Calculated properties

When WZ indium monoarsenide is calculated with PBE0, the calculated band gap is 1.1 eV. Measurements on InAs (wurtzite, P63mc) find a band gap of 0.48 eV (nanostructure, 10 K, polarized photocurrent spectroscopy).
When B1 lead monosulfide (+3% biaxial strain in (111), no Poisson relaxation) is calculated with PW91, the strain energy is 16.78 meV/atom and the average of the two in-plane principal stresses (tension taken as positive) is 3.199 GPa.
We ran PBEsol on TiTaN2 (P-6m2) and found that its DOS near E_F (about ±0.2 eV) is 0.438 states/eV per atom, its mean magnitude of the group velocity on the Fermi surface is 3.926 10⁵ m/s, its G_VRH is 180.4 GPa, its VRH Young's modulus is 456.6 GPa, its elastic modulus C11 is 616.3 GPa and its elastic modulus C12 is 189.5 GPa.
We ran LDA on full-Heusler LuNi2Sn and found that its volume per atom is 15 Å³/atom. Experiment gives it a volume of 15.97 Å³/atom (diffraction).
We ran PET-OMAD-S (machine-learned potential) on MgZnO2 (R3m) and found that its volume per atom is 12 Å³/atom.
When zinc-blende cadmium monosulfide (F-43m) (biaxial ε_∥ = -3.6%, (001) plane) is calculated with GW (G0W0 from PBE), the calculated band gap is 1.9 eV. As measured, unstrained CdS (sphalerite, F-43m) has a band gap of 2.42 eV (298 K).
We ran r2SCAN on TaNb2 (Fd-3m) and found that its formation energy from the elements is 0.1 eV per atom.
We ran AM05 on B3 beryllium telluride and found that its volume per atom is 22 Å³/atom.
We ran WC on rock-salt NbC (Fm-3m) and found that its DOS near E_F (about ±0.4 eV) is 0.361 states/eV per atom.
We ran LAK on InGaAlP3 (P3m1) and found that its calculated direct gap E_g,dir is 1.982 eV.
We ran GW (G0W0 from PBE) on CuAu-ordered Ga0.5Al0.5As (P-4m2) (under uniaxial strain of -1.2% in the [001] direction) and found that its calculated band gap is 1.7 eV.
We ran vdW-DF-C09 on Cu3Au-type Pt3In (biaxial ε_∥ = -1.5%, (001) plane) and found that its DOS near E_F (about ±0.2 eV) is 0.742 states/eV per atom, its mean magnitude of the group velocity on the Fermi surface is 3.919 10⁵ m/s, its strain energy is 6.218 meV/atom and its average of the two in-plane principal stresses (tension taken as positive) is -4.248 GPa.
We ran PET-OMAD-S (machine-learned potential) on B1 strontium monosulfide (under uniaxial strain of +3.6% in the [111] direction) and found that its volume per atom is 27 Å³/atom. In experiments on unstrained SrS (Fm-3m), the volume is 27.14 Å³/atom (diffraction).
When LiAg3Cl4 (Pm-3m) is calculated with PBE, the volume per atom is 21 Å³/atom.
When Nb3W3Al2 (R32) is calculated with PET-OMAD-S (machine-learned potential), the formation energy from the elements is -0.1 eV per atom.
We ran PET-OMAD-S (machine-learned potential) on delafossite copper aluminum dioxide (R-3m) and found that its volume per atom is 10 Å³/atom. As measured, it has a volume of 10.04 Å³/atom (diffraction).